DFT results

Task: estimate the HSE06 result for Sc₅Ge₃ (P6₃/mcm) (+1.6% [1-100] uniaxial strain).
Answer: calculated band gap 0.00 eV

When SnNi3 (P63/mmc) at ambient pressure is measured, the band gap is 0 eV (metallic, no gap).
Task: estimate the LDA result for SnNi₃ (Fm-3m) (under 16 GPa).
Answer: calculated band gap 0.00 eV

Q: What does r²SCAN+rVV10 give for Ir₂W (C2/m)?
A: The calculated band gap is 0.00 eV.

Task: estimate the r²SCAN0 result for AlGa₄BAs₆ (P3m1) (biaxial ε_∥ = -1%, (11-20) plane).
Answer: calculated band gap 1.48 eV

As measured, MoP (P-6m2) has a band gap of 0 eV (a metal, no gap).
Task: estimate the HSE12s+SOC result for molybdenum phosphide (P6₃/mmc).
Answer: calculated band gap 0.00 eV

Q: What does WC give for GeIrSi (Pnma)?
A: The calculated band gap is 0.00 eV.

Q: What does mBEEF give for CuPtCe₂Mg₄ (Amm2) ([100]–[010] shear strain: +2.25%)?
A: The calculated band gap is 0.00 eV.

Q: What does evGW0@r²SCAN give for PdSiSe3 (C2/m)?
A: The calculated band gap is 2.15 eV.

Q: What does r²SCANh give for Al₂InTlPo₄ (I422)?
A: The calculated band gap is 0.50 eV.

Q: What does r2SCAN give for Pb₂Cu₂Dy (I4/mmm)?
A: The calculated band gap is 0.00 eV.

Q: What does r²SCAN0 give for CSe2 (Pnma)?
A: The calculated band gap is 4.08 eV.

Q: What does LAK give for lead iron tantalate (Pmm2) (-1% [001] uniaxial strain) (remark: not the ground state)?
A: The calculated band gap is 0.42 eV.